Computed values

| Formula | Symmetry | Theory | Remark | Result | lab value |
|---|---|---|---|---|---|
| monoclinic YScGa2N4 | C2/m | HSE06 hybrid DFT | - | calculated Eg^dir 2.874 eV | - |
| D022 NbGa3 | - | OFR2 | - | volume per atom 15.4 A^3/atom | volume 15.65 Å³/atom (293 K, diffraction) |
| CsCl-type CoFe | - | DFT (PBEsol) | without LO-TO splitting | highest Γ-point phonon frequency 258 cm^-1 | - |
| cubic Li2CuP | F-43m | DFT (PBEsol) | - | me* 0.61 mₑ | - |